We ran PET-OMat-S+D3(BJ) (machine-learned potential) on KNaNiF4 (I4mm) (remark: without LO-TO splitting) and found that its highest Γ-point phonon frequency is 489 1/cm.

When ordered CdSe0.5Te0.5 (P3m1, #156) (+1.6% (0001) biaxial strain, out-of-plane dimension fixed) is calculated with PET-OMat-S (machine-learned potential) (remark: without LO-TO splitting), the highest Γ-point phonon frequency is 156 1/cm.

We ran MACE-MPA-0 (machine-learned potential) on Sn2SbNbO6 (Amm2, #38) (remark: without LO-TO splitting) and found that its highest Γ-point phonon frequency is 713 1/cm.

When ordered In0.5Ga0.5P (P3m1, #156) (shear strain of +5.4% between the [1-100] and [11-20] directions) is calculated with GFN1-xTB (tight binding) (remark: without LO-TO splitting), the highest Γ-point phonon frequency is 343 1/cm. Measurements on unstrained In0.5Ga0.5P (alloy, F-43m) find a highest zone-centre phonon of 372 cm⁻¹ (infrared transmission).

When InBiOTe (P4/nmm, #129) is calculated with SevenNet-l3i5 (machine-learned potential) (remark: without LO-TO splitting), the highest Γ-point phonon frequency is 362 1/cm.

When ordered Ga0.5Al0.5N (P3m1, #156) (lattice parameters set to InAlN2 values) is calculated with GGA-PBEsol (remark: without LO-TO splitting), the highest Γ-point phonon frequency is 562 1/cm.

We ran GFN1-xTB (tight binding) on alpha-GaN (remark: without LO-TO splitting) and found that its highest Γ-point phonon frequency is 461 1/cm. Measurements on it find a highest zone-centre phonon of 692 cm⁻¹ (300 K, inelastic x-ray scattering).

When Li4Zr2SiGeO10 (P-4m2, #115) is calculated with rigid-ion Morse (force field) (remark: without LO-TO splitting), the highest Γ-point phonon frequency is 1006 1/cm.

When Zn2HfGeO6 (R3, #146) is calculated with SevenNet-l3i5 (machine-learned potential) (remark: without LO-TO splitting), the highest Γ-point phonon frequency is 709 1/cm.

When ordered AlAs0.5Sb0.5 (P-4m2, #115) is calculated with GGA-PBEsol (remark: without LO-TO splitting), the highest Γ-point phonon frequency is 355 1/cm.

When titanium germanide (TiGe) (F-43m, #216) is calculated with GGA-PBE (remark: without LO-TO splitting), the highest Γ-point phonon frequency is 243 1/cm.

When ruthenium nickel silicide (RuNi3Si8) (P4/mmm, #123) is calculated with MACE-MPA-0 (machine-learned potential) (remark: without LO-TO splitting), the highest Γ-point phonon frequency is 337 1/cm.

We ran PBE+D3(BJ) on SiS2 (P4_2/nmc, #137) (lattice parameters set to GeS2 values) (remark: without LO-TO splitting) and found that its highest Γ-point phonon frequency is 601 1/cm. In the lab, unstrained SiS2 (bulk chain structure of edge-sharing tetrahedra, Ibam) shows a highest zone-centre phonon of 630 cm⁻¹ (Raman).

We ran GGA-PBE on AlGaNP (Pm) (+1.5% shear strain between [001] and [100]) (remark: without LO-TO splitting) and found that its highest Γ-point phonon frequency is 656 1/cm.

When anduoite (RuAs2) is calculated with GGA-PBEsol (remark: without LO-TO splitting), the highest Γ-point phonon frequency is 306 1/cm.

We ran EAM (force field) on Fe2Co3Pt3 intermetallic (P4mm, #99) (remark: without LO-TO splitting) and found that its highest Γ-point phonon frequency is 284 1/cm.

We ran GGA-PBEsol on Ag2CuAl intermetallic (P4/mmm, #123) (pressurized to 8 GPa) (remark: without LO-TO splitting) and found that its highest Γ-point phonon frequency is 289 1/cm.

When GaAlAsSb (P3m1, #156) is calculated with GGA-PBEsol (remark: without LO-TO splitting), the highest Γ-point phonon frequency is 355 1/cm.

When ZnTiO3 (Pna21) (+3% biaxial strain in the (001) plane) is calculated with r²SCAN (remark: without LO-TO splitting), the highest Γ-point phonon frequency is 769 1/cm.

When GeCO4 (F-43m, #216) is calculated with PBE+U (remark: without LO-TO splitting), the highest Γ-point phonon frequency is 1225 1/cm.

We ran rev-vdW-DF2 on 2H-WTe2 (remark: without LO-TO splitting) and found that its highest Γ-point phonon frequency is 235 1/cm.

When NaGa4 intermetallic (I4/mmm, #139) (+0.5% uniaxial deformation along [001]) is calculated with PET-OMat-S (machine-learned potential) (remark: without LO-TO splitting), the highest Γ-point phonon frequency is 223 1/cm.

We ran GGA-PBE on C (Fd-3m, #227) (-1.5% isotropic strain within the (001) plane) (remark: without LO-TO splitting) and found that its highest Γ-point phonon frequency is 1329 1/cm. Experimentally, unstrained C (diamond, Fd-3m) has a highest zone-centre phonon of 1331 cm⁻¹ (Raman).

We ran GGA-PBEsol on InAlPSb (R3m, #160) (-1% isotropic strain within the (0001) plane) (remark: without LO-TO splitting) and found that its highest Γ-point phonon frequency is 413 1/cm.